formula & space group & system & theory & remark & result & experiment \\
\hline
lithium thallium oxide LiTlO2 & P3m1, No. 156 & - & GGA-PBEsol & - & elastic tensor component C13 50.02 GPa; elastic tensor component C33 133.2 GPa; elastic tensor component C44 16.23 GPa; Poisson's ratio (Voigt–Reuss–Hill average) 0.358; speed of sound (longitudinal, polycrystalline) 4.022 km/s; transverse sound velocity vt of the polycrystalline aggregate 1.892 km/s & - \\
magnesium carbide MgC2 & P42/mnm, No. 136 & +0.8% biaxial strain in the (110) plane & r²SCAN & without LO-TO splitting & ω_max(Γ) 1980 cm^-1 & - \\
strontium gallium phosphide SrGa2P2 & P63/mmc, No. 194 & - & optPBE-vdW & - & mean atomic volume 23.1 Å³/atom & - \\
As4CdMgSi2 & I-4, No. 82 & - & GGA-PBEsol & - & formation energy from the elements -0.19 eV per atom & - \\
CdY3C & Pm-3m & on the lattice of MgY3C & r²SCAN & doubtful: the average over energy may be far from the value at the Fermi level itself, and can even change the other way & D(E) averaged from about 0.2 eV below to about 0.2 eV above EF 1.320 states/eV per atom & - \\
B20 CoSi & P213, No. 198 & +3% uniaxial strain along [111] & r²SCAN & without LO-TO splitting & ω_max(Γ) 438 cm^-1 & unstrained CoSi (B20 cubic, P213): highest zone-centre phonon 423.4 cm⁻¹ (single crystal, 40 K, inelastic neutron scattering) \\
CaCo2PSi & I4mm, No. 107 & - & r²SCAN & - & mean atomic volume 14.2 Å³/atom & - \\
manganese zirconium fluoride MnZrF6 & R-3, No. 148 & - & DFT-LDA & - & theoretical VBM–CBM gap 2.46 eV & - \\